DFT results

We ran DFT-r2SCAN on rock-salt ScBi and found that its D(E) averaged from about 0.2 eV below to about 0.2 eV above E_F is 0.153 states/eV per atom and its avg. Fermi velocity v_F is 6.227 10⁵ m/s.

We ran DFT-PBE on tetragonal ordered InP0.5Sb0.5 (space group P-4m2, no. 115) and found that its ΔE_f is -0.15 eV atom⁻¹.

We ran DFT-PBE on rhombohedral Hg2SbCl (space group R3m, no. 160) (on the lattice of Hg2BiCl) and found that its mean distance to the closest neighbouring atom is 2.858 Å and its mean distance between the antimony site and the 4 closest atoms is 2.840 Å.

We ran SevenNet-0 (machine-learned potential) on rhombohedral Zn3InAlO6 (space group R3m, no. 160) (+1.5% uniaxial strain along [11-20]) and found that its energy difference ΔE with respect to the unstrained lattice is 1.053 meV/atom and its σ (uniaxial, tension positive) is 1.876 GPa.

When trigonal HfZr2N3 (space group P-3m1, no. 164) (+2.25% uniaxial strain along [0001]) is calculated with DFT-PBE, the volume is 12.1 Å³ per atom.

When hexagonal BaTiO3 (space group P63/mmc) (+2% uniaxial strain along [1-100]) is calculated with PET-MAD-S 1.6 (machine-learned potential), the volume is 13.3 Å³ per atom. In the lab, unstrained BaTiO3 (P63/mmc) shows a volume of 13.21 Å³/atom (296 K, diffraction).

When HfSi2O6 (space group C222) (at 4 GPa) is calculated with HSE06@PBE, the computed energy gap is 6.68 eV.

We ran DFT-PBE on rhombohedral KRbCu2O3 (space group R-3m, no. 166) (on the lattice of KRbSn2O3) and found that its D(E) averaged from about 0.2 eV below to about 0.2 eV above E_F is 0.521 states/eV per atom.

We ran revPBE+D3(BJ) on tetragonal Cs2LiInBr6 (space group P4/mmm, no. 123) (remark: doubtful: the gap is so narrow that the bands may be crossed or inverted) and found that its computed E_g^dir is 0.368 eV.

When tetragonal KMgYN2 (space group P-4m2, no. 115) (at 3 GPa) is calculated with DFT-PBEsol, the computed energy gap is 1.29 eV.

When Pt2GeSi (space group Pmn21) (-1% biaxial strain in the (010) plane) is calculated with SevenNet-l3i5 (machine-learned potential), the energy difference ΔE with respect to the unstrained lattice is 1.127 meV/atom and the mean biaxial stress (tension positive) is -1.045 GPa.

When monoclinic Cu2V4O11 (space group C2/m, no. 12) is calculated with DFT-r2SCAN, the magnetic moment is 0.00 μB/atom.

We ran rev-vdW-DF2 on rhombohedral PdAu (space group R-3m, no. 166) (+1.2% uniaxial strain along [1-100]) and found that its computed energy gap is 0.00 eV.

When rhombohedral Hf2ZrV2O10 (space group R3m, no. 160) is calculated with PET-OMat-S (machine-learned potential), the volume is 10.3 Å³ per atom.

When Ca2TiVO6 (space group P4/mmm) is calculated with PET-OMat-S (machine-learned potential) (remark: without LO-TO splitting), the highest-frequency Γ mode without LO–TO splitting is 789 1/cm.

We ran rev-vdW-DF2 on trigonal ScGe2SbTe5 (space group P3m1, no. 156) (-1.5% biaxial strain in the (0001) plane) and found that its m_e* is 0.47 m_e.

We ran DFT-PBEsol on cubic Ti3Zn (space group Pm-3m, no. 221) (on the lattice of Ti3Ag) and found that its mean distance to the closest neighbouring atom is 2.854 Å and its mean distance between the zinc site and the 12 closest atoms is 2.854 Å.

When trigonal ordered CdS0.5Te0.5 (space group P3m1, no. 156) is calculated with DFT-r2SCAN, the computed E_g^dir is 0.474 eV.

When trigonal MgZn2O3 (space group P3m1, no. 156) is calculated with DFT (LDA), the volume is 11.4 Å³ per atom.

When tetragonal OsPt2Ni (space group P4/mmm, no. 123) is calculated with DFT-r2SCAN, the ΔE_f is 0.19 eV atom⁻¹.

We ran HSE06@PBE on trigonal ordered In0.75Ga0.25Se0.75S0.25 (space group P3m1, no. 156) (at 8 GPa) and found that its computed energy gap is 1.31 eV.

We ran PET-OMat-S (machine-learned potential) on orthorhombic MgSiN2 (space group Pna21, no. 33) (-1% uniaxial strain along [100]) and found that its energy difference ΔE with respect to the unstrained lattice is 0.802 meV/atom and its σ (uniaxial, tension positive) is -2.358 GPa.

When InGaS3 (space group R32) is calculated with HSE06@PBE, the computed E_g^dir is 1.552 eV. When InGaS3 (P61) is measured, the band gap is 2.73 eV (imaging spectroscopic ellipsometry).

When CsCl-type MgPd (space group Pm-3m, no. 221) (+3% uniaxial strain along [001]) is calculated with PET-MAD-S 1.6 (machine-learned potential), the energy difference ΔE with respect to the unstrained lattice is 0.975 meV/atom and the σ (uniaxial, tension positive) is 0.690 GPa.

When perovskite SrVO3 is calculated with DFT-PBE, the ΔE_f is -2.75 eV atom⁻¹.

We ran MACE-MPA-0 (machine-learned potential) on tetragonal Ga2AlC2 (space group I4/mmm, no. 139) (remark: doubtful: it relaxed to a cell whose proportions differ from the given one's by over 8%) and found that its lowest Γ-point phonon frequency excluding acoustic modes (imaginary reported as negative) is -155.8 1/cm.

When FeTaP2Br2 (space group P-6m2) is calculated with DFT-PBE, the D(E) averaged from about 0.2 eV below to about 0.2 eV above E_F is 0.522 states/eV per atom.

We ran DFT-PBEsol on orthorhombic Hf2ZrNbO8 (space group Amm2, no. 38) (+1% biaxial strain in the (010) plane) and found that its energy difference ΔE with respect to the unstrained lattice is 1.711 meV/atom and its mean biaxial stress (tension positive) is 2.873 GPa.

When GdRu2 (space group Fd-3m) (+2.4% biaxial strain in the (001) plane) is calculated with PET-OMat-S (machine-learned potential), the energy difference ΔE with respect to the unstrained lattice is 2.997 meV/atom and the mean biaxial stress (tension positive) is 1.240 GPa.

When tetragonal InSe (space group I4/mcm, no. 140) (-1% uniaxial strain along [001]) is calculated with DFT-r2SCAN, the average lateral strain is 0.274 %.

We ran HSE06@PBE on trigonal YLuAl2O6 (space group P-3m1, no. 164) (+0.8% biaxial strain in the (10-10) plane) and found that its computed E_g^dir is 5.546 eV.

We ran DFT-PBE on Ba2CaTi3O9 (space group P4/mmm) and found that its volume is 12.6 Å³ per atom.